Simulation summary

- lautite (CuAsS) (Pnma), -1% biaxial strain in the (010) plane: DFT (r2SCAN) cell parameter a 11.22 angstrom, b-axis length 3.803 angstrom, cell length c 5.355 angstrom, crystal density 4.955 g cm⁻³, average nearest-neighbor distance ⟨dNN⟩ 2.261 angstrom, distance from sulfur to the closest atom in its first coordination shell 2.258 angstrom; vs experiment: CuAsS (Pnma): a = 11.356, b = 3.754, c = 5.453 Å (diffraction, on the paper's own axes); unstrained CuAsS (lautite, Pna21): density = 4.818 g/cm³ (calculated from X-ray cell)
- ordered CdS₀.₅Se₀.₂₅Te₀.₂₅ (R3m, rhombohedral): PET-OMAD-S (machine-learned potential) polycrystalline shear modulus in the Voigt-Reuss-Hill approximation 15.44 GPa, Young's modulus E in the Hill approximation 42.07 GPa, elastic stiffness c11 74.97 GPa, elastic stiffness c12 39.93 GPa, elastic stiffness c13 36.37 GPa, elastic stiffness c33 83.04 GPa
- ordered Sn₀.₇₅Ge₀.₂₅O₂ (C2/m, monoclinic): PBE+rVV10L average volume per atom 11.7 A^3/atom
- YIn₃Sc₄N₈ (Pm, monoclinic): DFT (r2SCAN) ΔEf -1.31 eV atom⁻¹
- ordered Na₀.₂₅Li₀.₇₅H (Pmmm, orthorhombic), -1.5% isotropic strain within the (100) plane: DFT-PBE cell parameter a 2.989 angstrom, b-axis length 4.208 angstrom, cell length c 5.961 angstrom, crystal density 1.060 g cm⁻³, average nearest-neighbor distance ⟨dNN⟩ 2.038 angstrom, distance from lithium to the closest atom in its first coordination shell 1.988 angstrom
- SiO₂ (Pccn, orthorhombic): HSE06@PBE calculated smallest direct gap 7.473 eV; vs experiment: SiO2 (P42/mnm): optical gap = 8.75 eV (single crystal, 290 K, optical absorption threshold)
- RbO (Immm, orthorhombic): DFT-PBE (remark: without LO-TO splitting) maximum zone-center phonon frequency (no LO-TO splitting) 790 1/cm; vs experiment: highest zone-centre phonon = 782 cm⁻¹ (powder, Raman)
- NbTa₃HfC₅ (Imm2, orthorhombic), -1.5% isotropic strain within the (001) plane: DFT-PBE DOS within ~0.2 eV of EF 0.289 states/eV per atom, ΔE vs. the undeformed cell 10.97 meV per atom, avg. in-plane stress (+ = tension) -10.34 GPa